DFT results

Within PET-OMAD-S (machine-learned potential), F₆KMg₂Rb in Fm3̄m is found to have a mean atomic volume of 13.1 Å³ per atom. Within DFT (PBEsol), CaMg2N2 in P-3m1 (-0.8% biaxial strain in the (0001) plane) is found to have an out-of-plane strain ε⊥ for the (0001) orientation of 0.526 %. In experiments on NiAl (Pm-3m), the bulk modulus is 158 GPa. NiAl in R-3m was studied in DFT (PBEsol), where its bulk modulus B equals 173 GPa. Within DFT (r2SCAN), L12 LuAl3 in Pm-3m is found to have a density of electronic states g(E) within roughly 0.2 eV on either side of the Fermi level of 0.285 states/eV per atom, a ⟨vF⟩ of 8.662 10⁵ m/s, an orientationally averaged unscreened plasma frequency of 6.203 eV and a (ρλ)_avg over directions of 13.44 10⁻¹⁶ Ω m².